- tetragonal MnPd₅S (P4/mmm, No. 123), Co-on-Mn substitution, 1 in 4: GGA-PBEsol average DOS within approximately ±0.4 eV of the Fermi level 0.573 states/eV per atom, spin polarization P close to the Fermi level -11.81 %, total spin magnetic moment of the cell 17.22 Bohr magnetons, highest spin moment of any atom 4.137 Bohr magnetons
- orthorhombic ordered Sr₀.₅Ca₀.₅SnO₃ (Pmn2₁, No. 31), Ge-on-Sn substitution, 1 in 8: GW (G0W0 from r2SCAN) calculated largest Eg near the Fermi energy 4.094 eV, calculated E_LUMO − E_HOMO 4.094 eV
- CsLi2H3O3 (P21/m), P substituting for O (site 2 of 3), 8.33% P: evGW0@r2SCAN calculated E_LUMO − E_HOMO 3.623 eV
- tetragonal CuPdSn(001) surface (I4/mmm, No. 139), 20.3 Å film: GGA-PBEsol surface energy γ 0.9 J m⁻²
- hexagonal Mg₃Rh₂Y₃Zn (P6̄2m, No. 189): GGA-PBEsol lowest q = 0 optical phonon frequency ν_opt (minus sign if imaginary) 93.71 cm^-1
- Mn2SiGe3 (Amm2): GGA-PBEsol (remark: not the ground state) magnetic moment per atom 0.3 μB/atom
- Y3InS (Cmcm): r²SCAN lattice parameter along the a axis 3.951 Å, unit-cell edge length b 12.98 Å, lattice parameter c 10.31 Å, density 5.193 g/cm3, ⟨dNN⟩ 2.795 Å, smallest interatomic separation 2.675 Å
- orthorhombic HfScZr₆ (Amm2, No. 38): TM calculated bandgap 0.0 eV
- monoclinic Hf₂Se₈TaTi (P2/m, No. 10), Nb-on-Hf substitution (site 1 of 2), 1 in 4: optB88-vdW (remark: doubtful: it includes the strain energy of another functional's geometry) substitution energy E_sub 1.8 eV
- tetragonal NbNiSi₂ (P4/nmm, No. 129), neutral Si-site vacancy (8-fold site), 32-atom cell: r²SCAN average DOS within approximately ±0.4 eV of the Fermi level 0.479 states/eV per atom, spin polarization P close to the Fermi level -9.26 %, highest spin moment of any atom 0.490 Bohr magnetons
- MoSi2-type Au2Al (I4/mmm), Ag substituting for Al, 1 in 9: r2SCAN+SOC average DOS within approximately ±0.4 eV of the Fermi level 0.242 states/eV per atom
- cubic strontium hexafluorogermanate (Fm3̄m, No. 225): r²SCAN enthalpy of formation -3.3 eV/atom
- cubic indium disilicate (Fd3̄m, No. 227): SevenNet-0 (machine-learned potential) cell volume per atom 10 A^3/atom [experimental value: In2Si2O7 (C2/m): volume 11.89 Å³/atom (300 K, diffraction)]
- Zr10IrSb5 (C2), Ta substituting for Zr (site 4 of 6), 1 in 20: r²SCAN average DOS within approximately ±0.4 eV of the Fermi level 0.706 states/eV per atom
- orthorhombic AuPd₂Zr₂(001) surface (Cmcm, No. 63), 9.7 Å film: GGA-PBEsol surface energy γ 1.6 J m⁻²
- orthorhombic Ca₂Pt₃RhSi₄ (C222, No. 21), Ge-on-Si substitution (site 3 of 3), 1 in 12: r²SCAN average DOS within approximately ±0.4 eV of the Fermi level 0.365 states/eV per atom